{"compound": "SnMn3O", "space_group": "#166", "method": "DFT-r2SCAN", "total magnetic moment per atom [μB/atom]": 0.00}
{"compound": "Fe2Mn", "space_group": "#12", "method": "DFT-PBE", "total magnetic moment per atom [μB/atom]": 0.00}
{"compound": "Ru2LaKO6", "space_group": "#121", "system": "+1.5% equibiaxial strain in (001)", "method": "DFT (LDA)", "total magnetic moment per atom [μB/atom]": 0.20}
{"compound": "La2ZnVO6", "space_group": "P4/mmm", "method": "DFT-PBEsol", "total magnetic moment per atom [μB/atom]": 0.09}
{"compound": "bcc Fe", "method": "DFT-PBE", "total magnetic moment per atom [μB/atom]": 2.17, "experiment": "saturation moment per atom 2.221 μB (0 K)"}
{"compound": "LiFeNO4", "space_group": "Pnma", "method": "DFT-PBEsol", "remark": "not the ground state", "total magnetic moment per atom [μB/atom]": 0.57}
{"compound": "Fe2Ni2N", "space_group": "#123", "method": "DFT-r2SCAN", "total magnetic moment per atom [μB/atom]": 1.36}
{"compound": "pyrophanite (MnTiO3)", "space_group": "R-3", "system": "-1.5% biaxial strain in the (0001) plane", "method": "DFT-r2SCAN", "total magnetic moment per atom [μB/atom]": 0.00}
{"compound": "ZrTi2SrO6", "space_group": "#123", "system": "P = 8 GPa", "method": "DFT-PBE", "remark": "doubtful", "total magnetic moment per atom [μB/atom]": 0.00}
{"compound": "MnTe", "space_group": "#194", "system": "+2.4% equibiaxial strain in (0001)", "method": "DFT (LDA)", "total magnetic moment per atom [μB/atom]": 0.93}
{"compound": "beta-FeB", "space_group": "#62", "method": "DFT (LDA)", "total magnetic moment per atom [μB/atom]": 0.57, "experiment": "saturation moment per atom 0.56 μB (extrapolated to 0 K)"}
{"compound": "Ni3PtCo3Fe", "space_group": "#115", "system": "+1.6% uniaxial strain parallel to [001]", "method": "DFT-PBEsol", "total magnetic moment per atom [μB/atom]": 1.23}
{"compound": "AlGaMnO4", "space_group": "#74", "method": "DFT-r2SCAN", "total magnetic moment per atom [μB/atom]": 0.00}
{"compound": "Li2MnV3O8", "space_group": "P63mc", "system": "+3% shear strain between [1-100] and [0001]", "method": "DFT-PBE", "total magnetic moment per atom [μB/atom]": 0.57}
{"compound": "Fe2CoPd", "space_group": "P4/mmm", "system": "+3% shear strain between [100] and [001]", "method": "WC", "total magnetic moment per atom [μB/atom]": 1.83}
{"compound": "Cu2CdMgO4", "space_group": "#6", "system": "+2.4% shear, axes [010] and [100]", "method": "DFT-PBE", "total magnetic moment per atom [μB/atom]": 0.19}
{"compound": "TiVNbHfO8", "space_group": "#47", "method": "DFT-r2SCAN", "total magnetic moment per atom [μB/atom]": 0.15}
{"compound": "CrBr2", "space_group": "#12", "system": "P = 3 GPa", "method": "rVV10", "remark": "not the ground state", "total magnetic moment per atom [μB/atom]": 1.33}
{"compound": "CdMn6O8", "space_group": "#225", "method": "DFT-r2SCAN", "total magnetic moment per atom [μB/atom]": 1.73}
{"compound": "Mn2SeTe", "space_group": "#187", "system": "ε_biax = +1.6% in the (0001) plane, all other strains zero", "method": "DFT-r2SCAN", "total magnetic moment per atom [μB/atom]": 0.00}
{"compound": "Cd3Ni9O16", "space_group": "#5", "method": "PBE+U", "total magnetic moment per atom [μB/atom]": 0.36}
{"compound": "RuSrO3", "space_group": "#74", "method": "SCAN", "total magnetic moment per atom [μB/atom]": 0.00, "experiment": "RuSrO3 (GdFeO3-type orthorhombic perovskite, Pnma): saturation moment per atom 0.32 μB (approximate)"}
{"compound": "NiCoFe2", "space_group": "#10", "system": "+2% [010] uniaxial strain, lateral dimensions fixed", "method": "DFT (LDA)", "total magnetic moment per atom [μB/atom]": 1.94}
{"compound": "CoCu", "space_group": "P-6m2", "method": "DFT-r2SCAN", "total magnetic moment per atom [μB/atom]": 0.91}
{"compound": "CaVS3", "space_group": "P4mm", "system": "spins ferromagnetic", "method": "DFT-PBEsol", "total magnetic moment per atom [μB/atom]": 0.20}
{"compound": "lacunar spinel AlMo4S8", "space_group": "#216", "system": "P = 4.5 GPa", "method": "WC", "remark": "doubtful: the smearing may have much effect on the result", "total magnetic moment per atom [μB/atom]": 0.05}
{"compound": "WVS4", "space_group": "P-6m2", "system": "-3% biaxial strain in the (0001) plane, other dimensions held", "method": "SCAN", "total magnetic moment per atom [μB/atom]": 0.16}
{"compound": "Pd2RhFe", "space_group": "#225", "method": "rSCAN", "total magnetic moment per atom [μB/atom]": 1.07}
{"compound": "NiRu2", "space_group": "#225", "system": "using the Fe2Ni cell parameters", "method": "DFT-PBEsol", "total magnetic moment per atom [μB/atom]": 0.00}
{"compound": "ZnMn2Te3", "space_group": "#164", "system": "-0.5% uniaxial strain parallel to [0001]", "method": "DFT-PBEsol", "total magnetic moment per atom [μB/atom]": 1.35}
{"compound": "FeNi", "space_group": "#187", "system": "-2.4% uniaxial strain parallel to [1-100]", "method": "DFT (LDA)", "total magnetic moment per atom [μB/atom]": 1.44, "experiment": "unstrained Fe0.5Ni0.5 (alloy, Fm-3m): saturation moment per atom 1.65 μB (magnetisation)"}
{"compound": "ZnEuGe", "space_group": "#194", "method": "PBE+U", "total magnetic moment per atom [μB/atom]": 2.37, "experiment": "ZnEuGe (hexagonal ZrBeSi-type, P63/mmc): saturation moment per atom 2.333 μB (single crystal, in a saturating field, 1.8 K, SQUID magnetometry)"}